Computed values

GGA-PBEsol predicts that Na2NiH4 (I4/mmm, no. 139) (remark: doubtful) has a G_VRH of 29.04 GPa, a Young's modulus (Voigt–Reuss–Hill average) of 69.81 GPa, a second-order elastic constant C11 of 111.5 GPa, a second-order elastic constant C12 of 19.07 GPa, a ν_VRH of 0.202 and a polycrystalline longitudinal elastic wave velocity v_l of 5.386 km/s.
GGA-PBE predicts that Y16Ni4Zn3Al (R3m) has an a-axis lattice constant of 9.454 Å and a lattice constant c of 23.09 Å.
vdW-DF2 gives Hf3SSe5 (P31m, no. 157) a ΔE_f of -1.42 eV atom⁻¹.
HSE06+D3 predicts that C2N2O6Se2 (C2/c, no. 15) has a ρ of 2.911 g/cm³, a mean nearest-neighbor separation of 1.436 Å, an a-axis lattice constant of 7.091 Å, a lattice parameter b of 8.164 Å, a lattice constant c of 12.15 Å and an angle β between the conventional lattice vectors a and c of 97.00 °.
GGA-PBEsol gives Zr2FeZn3 (P6_3/mmc, no. 194) a ΔE_f of -0.25 eV atom⁻¹.
MACE-MPA-0 (machine-learned potential) gives FePdS2 (P-6m2) (-3% uniaxial strain along [0001]) a volume per atom of 15.3 Å³/atom.
r2SCAN+rVV10 gives TiSn2S4Se2 (C2/m) a ρ of 4.561 g/cm³, a mean nearest-neighbor separation of 2.535 Å, an a-axis lattice constant of 19.14 Å, a lattice parameter b of 3.629 Å, a lattice constant c of 5.993 Å and an angle β between the conventional lattice vectors a and c of 91.68 °.
PBEsol+DMFT predicts that Sc2OsPd (P4/mmm) (on the lattice of Sc2OsNi) has a maximum long-time d-shell magnetic moment in the paramagnetic phase of 0.010 Bohr magnetons, a largest instantaneous d-shell magnetic moment of 0.748 Bohr magnetons and a ratio of the quasiparticle effective mass to the band mass of 1.003.
SevenNet-0 (machine-learned potential) gives Mg3Hg4Se7 (R3m, no. 160) (R3m ordering, 14% unlike pairs) a volume per atom of 29.2 Å³/atom.
GLLB-SC predicts that Y2SnTe4 (Cm, no. 8) (under 1 GPa) has a m_e* of 0.37 mₑ.
GFN1-xTB (tight binding) predicts that In3Ga4SbAs6 (Cm, no. 8) (+1% (001) biaxial strain) has a volume per atom of 25.4 Å³/atom.
MS-PBEl gives TaNbCN (Cm, no. 8) an electronic density of states near the Fermi level (within about 0.4 eV) of 0.301 states/eV per atom.
SevenNet-0 (machine-learned potential) gives Ga4Al4P5As3 (Pmm2, no. 25) (under 8 GPa) a volume per atom of 19.9 Å³/atom.
rVV10 predicts that FePb2C6P6 (P-3, no. 147) has a volume per atom of 23.1 Å³/atom.
N12 predicts that Ir2Ni (P-3m1, no. 164) (-1.5% (11-20) biaxial strain) has an electronic density of states near the Fermi level (within about 0.2 eV) of 1.231 states/eV per atom, a mean Fermi speed of 4.129 10⁵ m/s, an E(ε) − E(0) of 11.97 meV/atom and an average of the two in-plane principal stresses (tension taken as positive) of -9.764 GPa.
DFT-LDA gives YNi4GaAl2 (R-3m, no. 166) a computed electronic band gap of 0.00 eV.
GGA-PBEsol predicts that AuAgF6 (P-3) has a ΔE_f of -0.94 eV atom⁻¹.
GGA-PBEsol gives NbPtCo2 (Amm2, no. 38) a volume per atom of 13.0 Å³/atom.
GW (G₀W₀@HSE06) gives AlBiTe (Pnma, no. 62) a computed electronic band gap of 1.65 eV.
mBEEF gives Au2FeGeSe4 (Pmn2_1, no. 31) (remark: not the ground state) a computed electronic band gap of 0.00 eV.
SevenNet-0 (machine-learned potential) gives AuInSn (R3m, no. 160) a bulk elastic modulus of 44 GPa.
HSE06+D3 gives InGaSe2 (P3m1) an a-axis lattice constant of 3.885 Å, a lattice constant c of 16.77 Å, a ρ of 5.188 g/cm³ and a mean nearest-neighbor separation of 2.553 Å.
rVV10 predicts that Mn2Ir4TlAl (P4/mmm) (remark: not the ground state) has a bulk elastic modulus of 189 GPa.
GGA-PBEsol predicts that SrY4Se5 (R-3m, no. 166) has a volume per atom of 24.1 Å³/atom.
PET-OMAD-S (machine-learned potential) predicts that Mg3AsCl3 (Pm, no. 6) has a ΔE_f of -1.30 eV atom⁻¹.
HSE06+D3(BJ) predicts that AtIBr2 (Cmc2_1, no. 36) (under 4 GPa) (remark: doubtful: this method may have relaxed the cell to another structure than the given one) has a computed E_g^dir of 1.633 eV and a m_h* (harmonic average over directions) of 1.187 mₑ.
DD-r2SCANH predicts that Na2H4InO4Cl (P4/nmm, no. 129) has a computed electronic band gap of 7.37 eV.
rVV10 gives C4N5S3 (P-1) (-1% uniaxial strain along [010]) a volume per atom of 13.5 Å³/atom. Experiment gives unstrained C4N5S3 (P-1) a volume of 14.26 Å³/atom (293 K, diffraction).
GGA-PBEsol gives Pb2MnWO6 (lead manganese tungstate) (C2/m, no. 12) a volume per atom of 12.9 Å³/atom.
r2SCAN meta-GGA gives Li2CuSbS4 (Pc) (+1% biaxial strain in the (001) plane) a threshold energy for strong absorption (10 per micrometer) of 1.697 eV, a spectral reflectance at 589 nm of 22.94 %, a refractive index at 589 nm of 2.292, a k at 589 nm of 1.030, a refractive index at 193 nm of 2.311 and a k at 193 nm of 1.829.
r2SCAN meta-GGA gives Pb3CdSnTe5 (R3m, no. 160) (+1.6% biaxial strain parallel to (0001), zero out-of-plane strain) a m_e* of 0.14 mₑ.
r2SCAN meta-GGA predicts that Pd2AuAgSn4 (P-3m1, no. 164) (+1% axial strain in the [0001] direction) has an average lateral strain of -0.338 %.